LDA predicts that α-MnTe in P63/mmc has an average electron speed at the Fermi level of 2.989 10⁵ m/s and a maximum spin magnetic moment on a single atom of 3.765 μ_B. When it is measured, the ordered moment is 5 μB (NiAs type, for Mn).
RPBE predicts that N2NbTi in P4/mmm (same cell size and shape as ZrNbN2) (remark: doubtful) has an average electron speed at the Fermi level of 6.326 10⁵ m/s.
GGA-PBE predicts that Nb3Sn in Pm-3m (-0.5% biaxial strain in the (111) plane) (remark: doubtful) has an average electron speed at the Fermi level of 2.993 10⁵ m/s.
GGA-PBEsol gives L12 GeNi3 an average electron speed at the Fermi level of 1.627 10⁵ m/s, a ħω_p (directional average) of 1.776 eV and a (ρλ)_avg over directions of 25.48 10⁻¹⁶ Ω m².
SCAN gives NiAs-type ScTe in P63/mmc (+3% biaxial strain in the (0001) plane, other dimensions held) (remark: doubtful) an average electron speed at the Fermi level of 3.616 10⁵ m/s.
GGA-PBE gives GaInNSb in R3m an average electron speed at the Fermi level of 5.085 10⁵ m/s.
GGA-PBEsol gives AsGe2Sn in Pmm2 (at a pressure of 2 GPa) an average electron speed at the Fermi level of 9.671 10⁵ m/s.
GGA-PBE predicts that AgNi in Cmmm has an average electron speed at the Fermi level of 2.864 10⁵ m/s and a maximum spin magnetic moment on a single atom of 0.399 μ_B.
GGA-PBE predicts that full-Heusler Co2FeSi (biaxially strained by +1% in the (001) plane, cell otherwise fixed) has an average electron speed at the Fermi level of 3.055 10⁵ m/s and a maximum spin magnetic moment on a single atom of 2.874 μ_B. Measurements on unstrained Co2FeSi (L2_1 full Heusler, Fm-3m) find an ordered moment of 2.6 μB (for Fe, 300 K, XMCD at L2).
GGA-PBE predicts that Ag in Fm-3m has an average electron speed at the Fermi level of 14.19 10⁵ m/s.
PW91 gives hcp Mg in P63/mmc (at a pressure of 3 GPa) an average electron speed at the Fermi level of 9.892 10⁵ m/s.
GGA-PBEsol predicts that ordered W0.5Mo0.5N in Pmm2 has an average electron speed at the Fermi level of 5.453 10⁵ m/s.